ordered BaHf<sub>0.5</sub>Ti<sub>0.5</sub>O<sub>3</sub> [Fm-3m]; r2SCAN; net magnetization 0.0 Bohr magnetons per atom
AuEuGe [Imm2]; PBE; cell volume per atom 23 Å³ per atom [expt.: volume 22.27 Å³/atom (diffraction)]
Tl<sub>2</sub>NaO<sub>2</sub>F<sub>3</sub> [R-3m]; r2SCAN+rVV10; calculated direct gap E<sub>g</sub>^dir 0.97 eV
Fe<sub>9</sub>Sr<sub>3</sub>O<sub>16</sub> [Cm]; r2SCAN; ρ 4.70 g/cm³; cohesive energy of the solid 5.18 eV atom⁻¹
Pr2NiSiO6 [R-3]; r2SCAN; shear modulus 92 GPa; modulus of elasticity in tension 238 GPa
europium trihydride [Fm-3m]; r2SCAN; ΔE<sub>f</sub> -0.4 eV atom⁻¹
FePSe<sub>3</sub> [P-1]; r2SCAN+rVV10; ρ 4.84 g/cm³; formation energy ΔE<sub>cp</sub> relative to the most competing phases 2 meV atom⁻¹; cohesive energy of the solid 3.57 eV atom⁻¹
Zr4AlSi [P4/mcc]; r2SCAN; net magnetization 0.0 Bohr magnetons per atom
AuBaF [P4/nmm]; HSE06; calculated direct gap E<sub>g</sub>^dir 2.08 eV; ρ 7.83 g/cm³; formation energy ΔE<sub>cp</sub> relative to the most competing phases 124 meV atom⁻¹
Si<sub>7</sub>B<sub>6</sub>O<sub>23</sub> [Ima2], element: O; r2SCAN, initial state alone; mean O 1s core-electron binding energy (CEBE) neglecting final-state effects 526.03 eV; largest initial-state O 1s core-level shift between any two sites 0.25 eV
BaCdS<sub>2</sub>O<sub>8</sub> [P321]; HSE06; calculated band-gap energy 6.2 eV
Cr2ClF5 [I41md]; r2SCAN+U; cell volume per atom 18 Å³ per atom